Calculated properties

We ran HSEsol on Ge5P6Pb (#8) and found that its calculated E_gap is 0.00 eV.

We ran RPA@r2SCAN on Mg2NiPd (#123) and found that its formation energy per atom is -0.43 eV atom⁻¹.

We ran HSE on HfO6SiSn2 (#146) and found that its calculated Eg (direct) is 4.212 eV.

We ran GGA-PBEsol on Ge3Si11 (#160) and found that its volume per atom is 20.5 Å^3/atom.

We ran BEEF-vdW on DyKTe2 (#166) (remark: doubtful: it includes the strain energy of another functional's geometry) and found that its formation energy per atom is -1.35 eV atom⁻¹.

When unstrained Nb (Im-3m) is measured, the volume is 18.07 Å³/atom (diffraction). We ran BLYP on niobium metal (Nb) (#229) (uniaxially strained by +1.5% along [001]) and found that its volume per atom is 18.8 Å^3/atom.

When Co6Ge2Si (#189) is calculated with HSE12, the net magnetization is 1.25 Bohr magnetons per atom.

We ran r²SCAN on cesium tellurate (Cs2TeO4) (#139) (fixed Rb2TeO4 cell) (remark: doubtful: two programs disagree under PBEsol) and found that its calculated Eg (direct) is 2.576 eV.